When the (0 1 0) In1 Sc1 Zr4 surface (space group Cmmm, No. 65) (7.1 Å thick layer) is calculated with WC (remark: doubtful: it includes the strain energy of another functional's geometry), the surface energy is 2.0 J/m2. When Sn-site In in Hf1 Pt2 S8 Sn1 (space group Cm, No. 8) (site fraction 1/4) is calculated with r²SCAN+rVV10, the calculated widest gap near the Fermi level is 0.923 eV and the calculated gap between filled and empty levels is 0.000 eV. We ran r2SCAN meta-GGA on a neutral vacant Ag site in Ag1 C2 K1 (space group P4/mmm, No. 123) (32 atoms per supercell, pure elements as reference) and found that its defect formation energy is 3.3 eV. When the (001) surface of layered perovskite Sr2RuO4 (space group I4/mmm) (6.3 Å film) is calculated with DFT (PBEsol), the density of states within about 0.2 eV of the Fermi level is 0.510 states/eV per atom. When Ag2 Pd1 Y3 (space group P-3m1, No. 164) is calculated with MACE-MPA-0 (machine-learned potential) (remark: without LO-TO splitting), the top optical phonon is 126 cm-1. We ran HSE12s on the (10-10) Br6 Na1 Rb2 Rh1 surface (space group P-3m1, No. 164) (12.7 Å thick layer) and found that its calculated smallest direct gap is 3.513 eV. We ran r2SCAN meta-GGA on the (10-10) surface of La3Rh2AgIn3 (space group P-62m) (19.6 Å film) and found that its density of states within about 0.2 eV of the Fermi level is 0.633 states/eV per atom. When a neutral Si-on-C antisite defect in C2 Si1 Sn1 Zr4 (space group P-6m2, No. 187) (calculated in a cell of 32 atoms) is calculated with vdW-DF3-opt2, the density of states within about 0.4 eV of the Fermi level is 0.377 states/eV per atom. When Al4 As1 Bi1 P1 Sb1 (space group Pm, No. 6) is calculated with DFT (PBEsol), the calculated band gap is 0.0 eV. We ran r²SCAN+SOC on a neutral vacant Hf site (site 2 of 2) in Hf3 N7 Zr4 (space group C2/m, No. 12) (calculated in a cell of 42 atoms) and found that its density of states within about 0.4 eV of the Fermi level is 0.280 states/eV per atom. When MgAu2ZnAl (space group P3m1) is calculated with WC, the density of states within about 0.4 eV of the Fermi level is 0.245 states/eV per atom. When Mo substituting for Ta (site 3 of 3) in Ta3WO6 (space group R3) (1 in 12) is calculated with DFT-LDA, the density of states within about 0.4 eV of the Fermi level is 0.356 states/eV per atom. When Zn-site Cu in Au3 Ti1 Zn2 (space group P4/mmm, No. 123) (site fraction 1/8) is calculated with HSE06 hybrid DFT, the density of states within about 0.4 eV of the Fermi level is 0.337 states/eV per atom, the spin polarisation near the Fermi level is 9.62 %, the net spin moment of the cell is 4.609 μB and the largest spin moment on one atom is 0.948 μB. We ran AM05 on a neutral native Ca interstitial in Ag2 Ca1 S4 Sn1 (space group I-42m, No. 121) (calculated in a cell of 32 atoms) and found that its calculated widest gap near the Fermi level is 0.953 eV and its calculated gap between filled and empty levels is 0.953 eV. We ran DFT (PBEsol) on MnNi2Zn (space group I4/mmm) and found that its elastic constant C12 is 102.3 GPa, its elastic constant C13 is 166.2 GPa, its elastic constant C33 is 215.0 GPa, its elastic constant C44 is 130.3 GPa, its largest spin moment on one atom is 3.195 μB and its Poisson's ratio (Hill average) is 0.318. We ran HSE06 hybrid DFT on Ag1 Cu2 Ga2 (space group P4/mbm, No. 127) and found that its density of states within about 0.4 eV of the Fermi level is 0.167 states/eV per atom. When a neutral vacant Ta site in C1 Si1 Ta2 (space group P63/mmc, No. 194) (32 atoms per supercell, pure elements as reference) is calculated with DFT (PBEsol), the defect formation energy is 3.7 eV. We ran optB88-vdW on In-site Pb (next to 4 P) in Ag1 In3 P2 Se2 (space group P-4m2, No. 115) (site fraction 1/12) (remark: doubtful: it includes the strain energy of another functional's geometry) and found that its substitution energy is 1.3 eV. We ran HSE06 hybrid DFT on W-site La in Al5 W1 (space group P6322, No. 182) (12.5% La doping) and found that its density of states within about 0.4 eV of the Fermi level is 0.222 states/eV per atom. We ran WC on the (10-10) Ru1 Sb2 Y6 surface (space group P-62m, No. 189) (21.1 Å thick layer) and found that its density of states within about 0.2 eV of the Fermi level is 0.997 states/eV per atom. When a neutral vacant Cd site (next to 4 Te) in Cd4 Mg1 Se2 Te3 (space group Cm, No. 8) (calculated in a cell of 30 atoms) is calculated with r2SCAN meta-GGA, the mean outward shift of the defect site's first shell of neighbours is -0.261 Å and the largest shift of a host atom is 0.273 Å. When Co1 In2 (Fddd) is measured, the volume is 18.46 Å³/atom (diffraction). When Co1 In2 (space group I4/mcm, No. 140) is calculated with DFT (PBEsol), the volume is 18 Å³/atom. We ran vdW-DF on a neutral vacant O site (2-fold site) in Ba1 K2 Mn1 O8 V2 (space group P-3m1, No. 164) (calculated in a cell of 28 atoms) and found that its calculated gap between filled and empty levels is 0.472 eV. When As2 Cu5 Sb1 Se8 (space group P1, No. 1) (middle dopant–dopant configuration) is calculated with HISS (remark: doubtful: it includes the strain energy of another functional's geometry), the interaction energy of the pair (negative for attraction) is -1.892 eV. We ran r²SCAN+SOC on the (0 1 0) Ge2 Mo1 Si2 W1 surface (space group Amm2, No. 38) (9.2 Å thick layer) (remark: doubtful) and found that its density of states within about 0.2 eV of the Fermi level is 0.430 states/eV per atom. Experiment gives O2 Sn1 (rutile, P42/mnm) an ionisation energy of 8.5 eV. We ran r²SCAN+D3(BJ) on an isolated sheet of O2 Sn1 (space group P-3m1, No. 164) (1-layer slab) and found that its ionization energy is 8.7 eV. We ran mBEEF on Ge2 K2 O7 Sr2 (space group P-3, No. 147) and found that its mean electron mass is 0.50 m_e. When Hf2Ti4In3 (space group C2/m) is calculated with r2SCAN meta-GGA, the lattice constant a is 14.93 Å, the lattice constant b is 3.211 Å, the lattice constant c is 7.901 Å, the density is 8.391 g/cm³, the mean distance to the nearest neighbour is 2.889 Å and the β of the conventional cell is 111.1 °. When Al3 Au2 Hf1 Pt1 Zr2 (space group Amm2, No. 38) is calculated with r²SCAN+rVV10, the density of states within about 0.4 eV of the Fermi level is 0.361 states/eV per atom. We ran DFT (PBEsol) on Cs2 Fe2 I7 Te1 (space group P1, No. 1) (middle dopant–dopant configuration) (remark: not the ground state) and found that its net spin moment of the cell is 17.99 μB, its largest spin moment on one atom is 3.541 μB and its interaction energy of the pair (negative for attraction) is -0.615 eV. We ran HSE06 hybrid DFT on a neutral As-on-Pt antisite defect (4-fold site) in As2 Ba1 Pt2 (space group I4/mmm, No. 139) (calculated in a cell of 30 atoms) and found that its density of states within about 0.4 eV of the Fermi level is 0.290 states/eV per atom. We ran HSE06 hybrid DFT on Sn substituting for Ga (site 2 of 5) in In2Ga5As2Sb5 (space group P1) (1 in 10) and found that its calculated gap between filled and empty levels is 0.000 eV.